{"formula": "La3Te4", "sg": "I-43d", "xc": "DFT (PBE)", "unit cell dimension a [Å]": 9.690, "experiment": "a = 9.628 Å (diffraction)"}
{"formula": "C15 NbCo2", "sg": "Fd-3m", "xc": "r2SCAN+D4", "heat of formation [eV atom⁻¹]": -0.07, "experiment": "formation enthalpy = -13.7 kcal/mol (298 K)"}